DFT results

(0001)-oriented β-Si3N4 with 6.0 NH2 and 6.0 NH surface species per nm², band of the Si-N stretch of NH2 bonded to Si (mixed with the motion of the slab's own bonds; 2 modes per cell) at the reacting site before the step N-H* + Hf(MeCp)2Me(OMe) → N-Hf(MeCp)2(OMe)* + CH4, 1.5 nm² cell by DFT (PBEsol) (remark: such values missed their lab check in r2SCAN+rVV10) => mean harmonic wavenumber weighted by IR intensity 827 cm-1
InGaZnO4 (IGZO) in #10, Mg_Zn-V_Zn complex, Ga and Zn ordered in rows, charge -2, atom: O with 2 Ga at 1.83 Å and 1 Mg at 2.08 Å, 2.1 Å from the defect by r2SCAN ΔSCF (remark: such values missed their lab check) => O 1s core-level shift relative to the same site in the perfect crystal -1.34 eV, O 1s BE shift referenced to the mean over O sites in the pristine host -1.07 eV, initial-state component of the oxygen 1s XPS chemical shift, referenced to the same crystallographic site in the defect-free host -1.59 eV, ΔEB(O 1s) due to final-state effects (vs. the same site in the pristine host) 0.25 eV
dissociation of adsorbed CH2N into adsorbed HCN and an adsorbed H atom on Al-terminated γ-TiAl(110) by optB88-vdW//rev-vdW-DF2 (remark: not checked against measurements) => reaction energy with each species adsorbed separately -0.16 eV
MeOH adsorbed on Ru(0001), with a quarter layer of O in hcp hollows (2×2), coverage 0.99 per nm², intact by r2SCAN+rVV10 (remark: not checked against measurements) => E_ads (negative for stable adsorption) -1.16 eV
SiMe2(NMe2)2 adsorbed on bare bixbyite Y2O3(111), coverage 0.52 per nm², intact by r2SCAN+rVV10 => adsorbate charge state from Bader charge analysis (net charge, electron gain negative) -0.03 e, VL shift upon adsorption -0.61 eV
Y-doped layered hexagonal GaN (33.3% of cation sites, layers held flat), stress-free, one quasi-random Ga32Y16N48 cell by r2SCAN+rVV10 => ECN of Ga 3.6, average bond distance of Ga to its bonded neighbors 1.987 angstrom, ECN of Y 4.6, average bond distance of Y to its bonded neighbors 2.259 angstrom, ECN of N 3.5, average bond distance of N to its bonded neighbors 2.047 angstrom
CsCl-type RuSc by r2SCAN meta-GGA (remark: not checked against measurements) => Fermi surface area (both spin channels included) 46.9 Å⁻², Fermi velocity averaged over the Fermi surface 7.67 ×10⁵ m/s, DOS at EF 0.732 states/(eV atom)
homogeneous gas-phase silylation step RhCl(CO)2 + SiH2Cl2 → Rh(SiHCl2)(CO)2 + HCl by r2SCAN-D4//ωB97X-D3(BJ) (remark: not checked against measurements; a lower saddle may exist) => H(TS) − ΣH(isolated starting reactants) at 298 K for step 1 of 2 on the singlet path -41.5 kJ/mol
α-quartz silica, C_O, charge -2 by r2SCAN meta-GGA (remark: such values missed their lab check) => initial-state O 1s core-level binding energy shift relative to the pristine crystal for an atom 3.9 Å from the defect center -1.77 eV, initial-state O 1s core-level binding energy shift relative to the pristine crystal for an atom 4.3 Å from the defect center -1.71 eV, initial-state O 1s core-level binding energy shift relative to the pristine crystal for an atom 4.4 Å from the defect center -1.59 eV
monoclinic hafnia, La_Hf, charge +1, spin 1, about C1 symmetry, nucleus: Hf with 7 O at 2.00 to 2.31 Å, 2.11 Å from the atom with the most spin by DD-PBE0 on HSE06 geometries (remark: a lower, rearranged state exists; the isotropic part lacks core polarization) => ¹⁷⁷Hf isotropic hyperfine parameter a_iso -11.4 MHz, axial part (A∥ − A_iso)/2 of the ¹⁷⁷Hf hyperfine tensor -0.57 MHz
pair of neutral S and Cu atoms in vacuum, lowest electronic state found, relative to the separate atoms by scalar-relativistic PBE0 (remark: not checked against measurements) => interaction energy at a separation of 0.2 Å 8806.0 eV, interaction energy at a separation of 0.25 Å 5502.3 eV, interaction energy at a separation of 0.3 Å 3583.9 eV, interaction energy at a separation of 0.35 Å 2401.6 eV, interaction energy at a separation of 0.4 Å 1666.6 eV, interaction energy at a separation of 0.45 Å 1199.3 eV
MoSi2 (molybdenum disilicide) in #139, freestanding 0.68 nm thick membrane with (110) surface orientation, made, 3 atomic layers, with 5.6 H atoms/nm² adsorbed in an ordered layer on the top face, 300 K, current along [1-1-1] by r2SCAN meta-GGA (remark: not checked against measurements) => ballistic conductance per unit width for a Fermi level shift of -0.2 eV 6.01 G₀/nm, ballistic conductance per unit width for a Fermi level shift of -0.1 eV 3.92 G₀/nm, ballistic conductance per unit width for a Fermi level shift of +0.1 eV 3.74 G₀/nm, ballistic conductance per unit width for a Fermi level shift of +0.2 eV 4.73 G₀/nm
adsorbed Cu monomer on ML 1T-HfS2 by rev-vdW-DF2 (remark: the same calculation in r2SCAN+rVV10 missed its lab check on metal adatoms) => adatom adsorption energy E_ads (gas-phase atom as zero, negative if bound) -2.585 eV
rock salt GaN with Er on 33.3% of the cation sites, stress-free, one quasi-random Ga32Er16N48 cell by HSE06 on r2SCAN+rVV10 geometries (remark: this method missed its lab check; 4f levels left out) => computed energy band gap (counting any defect levels) 2.58 eV
bare Mo(110), reaction MoO2Cl2 → MoOCl2* + O* at a full inhibitor layer of aniline (bound by aniline → C6H6N* + ½ H2; 2.6 per nm²), 1.54 nm² cell by r2SCAN+rVV10 (remark: the inhibitors move aside, over an unknown barrier) => transition-state Mo-O distance of the reacting pairs, shorter of the two 2.06 angstrom, TS Mo···O distance, longer reacting contact 2.69 angstrom, reacting Mo–Mo distance in the transition state 4.01 angstrom
Ta2N in P-3m1, randomly placed Cl atoms on N sites, 6.1 per 100 lattice sites, or 18% of the N sites by DFT (PBEsol) (remark: many defects may have changed form on relaxing; not fully relaxed) => ρ 15.1 g/cc, (V − V_perfect)/V_perfect at equal number of lattice sites (uncertainty ≥ 0.5 pp) 5.2 %
(2×1)-reconstructed Si(100) surface with one Si–OH and one Si–H per dimer, all Si–OH on the same side of the row, intact adsorbed InMe3, coverage 0.85 per nm² by r2SCAN on r2SCAN+rVV10 geometries => E_vac(with adsorbate) − E_vac(without adsorbate) 0.33 eV
m-ZrO2 (010) slab in vacuum (P21/c, 6 cation layers), with 2 HCl taken up on each face per 27 Å² cell by PBEsol on r2SCAN+rVV10 geometries (remark: not checked against measurements; sensitive to the arrangement of H) => magnitude of the vacuum potential step across the slab 0.00 eV
LuTl3 in #221 by r2SCAN meta-GGA => a-axis lattice constant 4.693 angstrom [experimental value: a = 4.638 Å (diffraction)]
I atom loss from gaseous PbI3 to form PbI2 by PBE0-D3(BJ)//ωB97X-D3(BJ) (remark: not checked against measurements) => bond dissociation energy D_0 0.73 eV
beta-Ga2O3 in C2/m, interstitial N by HSE06 hybrid DFT (remark: a lower state may be missing; a charge may not be stable; the host's gap may be too narrow; this method missed its lab check) => transition level ε(0/-) measured from the VBM 4.13 eV, transition level ε(0/-) measured down from the CBM 0.09 eV
product complex of the gas-phase ligand exchange Rh(hfac)(CO)2 + AlH3 → RhH(CO)2 + AlH2(hfac), singlet; hfac: hexafluoroacetylacetonate by PW6B95-D3(BJ)//ωB97X-D3(BJ) (remark: not checked against measurements) => ΔH(298 K) relative to separated reactants -263.4 kJ/mol
O vacancy with 2 added F atoms near the amorphous HfO2/amorphous In2O3 interface, 5.4 Å into the amorphous HfO2 from interface 1 by HISS (remark: one site in one model; not checked against measurements) => total energy gain from adding 2 free F atoms, charge state 0 throughout 11.94 eV
C in Fd-3m, Ni on C's site, charge -1, 3 unpaired electrons, no free-carrier scattering, 1e20 defects/cm³ by PBEsol (partly with r2SCAN force constants) + T-matrix and Boltzmann transport (remark: the same calculation in r2SCAN missed its lab check on dopants that give free carriers; leaves out scattering by the defect's spin or reorientation; from a small supercell, whose images affect the defect strongly) => lattice contribution to the thermal conductivity at 200 K 1020 W/m·K, lattice contribution to the thermal conductivity at 400 K 524 W/m·K, lattice contribution to the thermal conductivity at 600 K 440 W/m·K
Al2O3 (amorphous), reaction Al-O + NH3 → Al-NH2 + H-O of one molecule with one Al-O bond, at one 1.77 Å bond picked as typical, with the attacked Al bonded to 4 O, and the leaving O to 3 Al at angles of 115° and 118° to the bond by rev-vdW-DF2 on r2SCAN+rVV10 geometries (remark: not checked against measurements; a learned potential made the glass; other bonds change too; the search is unsure in glasses with a metal) => energy of the molecular precursor state relative to the gas-phase molecule plus the empty glass 1.19 eV
5-layer stack of BN in Ab Ca Bc Ca Ac stacking, sites lettered from the bottom, anions in capitals by rev-vdW-DF2 (remark: not checked against measurements) => site-averaged electrostatic potential difference φ_2 − φ_1 (layers indexed bottom to top) -108.1 mV, site-averaged electrostatic potential difference φ_3 − φ_2 (layers indexed bottom to top) -135.0 mV, site-averaged electrostatic potential difference φ_4 − φ_3 (layers indexed bottom to top) 132.9 mV, site-averaged electrostatic potential difference φ_5 − φ_4 (layers indexed bottom to top) -24.2 mV
NbReSi in #189, r2SCAN structure by r2SCAN + Boltzmann transport with a constant mean free path (remark: this method missed its lab check; the bands' parts of the mean Hall coefficient nearly cancel, so unequal scattering could change even its sign; so anisotropic that a polycrystal's value can lie far from the mean) => ordinary RH at 295 K (H ∥ a, low-field limit, negative if electron-like) -0.276 ×10⁻¹⁰ m³/C, ordinary Hall resistivity per unit field ρH/B at 295 K for weak B along c (negative for electron-like conduction) -0.717 ×10⁻¹⁰ m³/C, ordinary Hall effect (OHE) coefficient averaged over orientations at 295 K (weak field, negative for electrons) -0.423 ×10⁻¹⁰ m³/C
production of OH⁻ plus SnCl(OH) by dissociative attachment of a free electron to vapor-phase SnCl(OH)2 by CCSD(T)//ωB97X-D3(BJ) (remark: not checked against measurements) => thermochemical threshold Eth(0 K) -0.02 eV
wurtzite aluminum nitride, Co_Al by r2SCAN meta-GGA => number of unpaired spins in charge state +2 0.0, number of unpaired spins in charge state 0 4, number of unpaired spins in charge state -1 3, number of unpaired spins in charge state -2 2, m_loc(Co), q = 0, PAW-sphere projection 2.85 Bohr magnetons, m_loc(Co), q = -1, PAW-sphere projection 2.48 Bohr magnetons
amorphous oxide with a metal composition of In:Ga:Zn = 1:1:2, O atom (bonded to 1 In and 3 Zn; 3.07 Å from the defect) at an O vacancy (charge 0; the missing O was bonded to 1 In and 2 Ga; nearest metals Ga at 1.5 Å, Ga at 1.6 Å, In at 2.3 Å, Zn at 3.1 Å and Ga at 3.4 Å) by r2SCAN meta-GGA (remark: not checked against measurements; a learned potential made the glass; with the core hole its sign may differ) => initial-state chemical shift of the O 1s binding energy from its mean in the defect-free film 0.18 eV, initial-state O 1s core-level binding energy shift relative to the same atom in the defect-free structure 0.14 eV
(110) slab in vacuum with 10 cation layers cleaved from bulk rock-salt MgO (space group Fm-3m), 2×2 cell, with 1 × (O replaced by 2 F) on each face per 50 Å² cell by r2SCAN+rVV10 (remark: not checked against measurements) => mean metal–ligand bond distance ⟨d⟩ in metal layer 1 numbered from the surface and averaged over the two faces 2.001 angstrom, mean metal–ligand bond distance ⟨d⟩ in metal layer 2 numbered from the surface and averaged over the two faces 2.069 angstrom, mean metal–ligand bond distance ⟨d⟩ in metal layer 3 numbered from the surface and averaged over the two faces 2.097 angstrom, mean metal–ligand bond distance ⟨d⟩ in metal layer 4 numbered from the surface and averaged over the two faces 2.092 angstrom, mean metal–ligand bond distance ⟨d⟩ in metal layer 5 numbered from the surface and averaged over the two faces 2.094 angstrom
La/P-substituted TiO2 with the α-PbO2 crystal structure (1 Ti-site La and 1 Ti-site P per 8 f.u.), lowest arrangement found, stress-free by DFT (PBEsol) (remark: the same calculation in r2SCAN+rVV10 missed its lab check; the rutile cell is partly reconstructed; the α-PbO2-type cell is probably only metastable; the α-PbO2-type cell is partly reconstructed; these methods wrongly put other TiO2 phases below rutile; the α-PbO2-type cell's phonons weren't tested) => energy difference ΔE relative to the rutile structure -22.0 meV per formula unit